Q: What does HSE06 give for ScInAlGaO6 (space group R3) (-2.25% biaxial strain in the (0001) plane)?
A: The calculated E_g^dir is 5.003 eV.

Q: What does r²SCAN+D3(BJ) give for SnPbAs2 (space group #160) (at 2 gigapascals) (remark: doubtful: the gap is so narrow that the bands may be crossed or inverted)?
A: The calculated E_g^dir is 0.597 eV.

Task: estimate the HSE06@PBE result for a two-dimensional (2D) nanosheet of boron nitride.
Answer: calculated E_g^dir 6.132 eV

Task: estimate the PBE result for Zn2CdS3 (space group #146) (biaxially strained by -2% in the (0001) plane).
Answer: calculated E_g^dir 1.550 eV

Experiment gives unstrained SiO2 (P42/mnm) an optical gap of 8.75 eV (single crystal, 290 K, optical absorption threshold).
Q: What does r²SCAN give for high quartz (silica) (uniaxial strain ∥ [1-100]: +3%)?
A: The calculated E_g^dir is 6.502 eV.

Experimentally, unstrained Ag2O (Pn-3m) has a band gap of 1.2 eV (300 K).
Task: estimate the HSE06 result for cubic silver oxide (biaxially strained by -1.6% in the (001) plane).
Answer: calculated E_g^dir 1.193 eV

In the lab, ZnTe (F-43m) at ambient pressure shows a band gap of 2.39 eV (2 K).
Task: estimate the GW (G0W0 from PBE) result for sphalerite zinc telluride (at 2 gigapascals).
Answer: calculated E_g^dir 1.984 eV

Q: What does PBEsol+U give for ordered Hg0.5Zn0.5S (space group #156) (uniaxial strain ∥ [0001]: +1.6%)?
A: The calculated E_g^dir is 0.181 eV.

Task: estimate the r²SCAN+rVV10 result for In2AlAs3 (space group P3m1) (-3% uniaxial strain along [1-100]).
Answer: calculated E_g^dir 0.601 eV

Task: estimate the HSE06@PBE result for ordered Cd0.5Zn0.5Te (space group #156) (uniaxial strain ∥ [1-100]: +0.8%).
Answer: calculated E_g^dir 1.537 eV

Q: What does mBJ give for AlBP2 (space group #6) (uniaxial strain ∥ [001]: +0.5%)?
A: The calculated E_g^dir is 1.391 eV.

Q: What does GW (G0W0 from PBE) give for ordered In0.25Ga0.25Al0.5N (space group #82) (at 10 gigapascals)?
A: The calculated E_g^dir is 3.653 eV.

Task: estimate the HSEsol result for ordered ZnS0.8Se0.2 (space group #119) (biaxially strained by +1.2% in the (001) plane).
Answer: calculated E_g^dir 2.922 eV

Experimentally, unstrained CdTe (β, F-43m) has a band gap of 1.44 eV (300 K).
Task: estimate the PBEsol result for sphalerite-type cadmium telluride (+1% strain along the [111] axis, no transverse cell relaxation).
Answer: calculated E_g^dir 0.598 eV

Task: estimate the GLLB-SC result for K2PbF6 (space group Fm-3m).
Answer: calculated E_g^dir 6.509 eV

Task: estimate the HSE06@PBE result for ordered Mg0.5Zn0.5Cl2 (space group #12).
Answer: calculated E_g^dir 5.913 eV